First-principles data

chalcopyrite AgTlS₂ by r2SCAN -> calculated band gap 0.0 eV; vs measured: AgTlS2 (phase not stated): band gap 1.1 eV
SnZnCdHgCs₂Sb₄ (space group C222) by HSE06 -> magnetization M 0.0 μB per atom
WSr₃O₆ (space group C2/c) by r2SCAN+U -> ρ_calc 6.30 g/cm^3, energy relative to the most stable decomposition products -21 meV per atom
CuPd₆Fe₂ (space group Fmmm) by r2SCAN -> E_f -0.2 eV atom⁻¹
TiCoCs₄O₆ (space group Amm2) by r2SCAN+U -> calculated direct band gap 1.84 eV, calculated band-gap energy (incl. SOC) 1.82 eV
ZrO₄Se (space group P2₁/m) by r2SCAN -> ε_∞ 3.96
OsRu₂Re₃B₉ (space group P-62m) by r2SCAN, with independent particles -> thin-film extinction coefficient (k) at λ = 248 nm 2.64, film RI at 248 nm 2.78
K2LiVO4 (space group P21) by r2SCAN -> cell volume per atom 16 Å3/atom; vs measured: K2LiVO4 (C2/m): volume 15.24 Å³/atom (diffraction)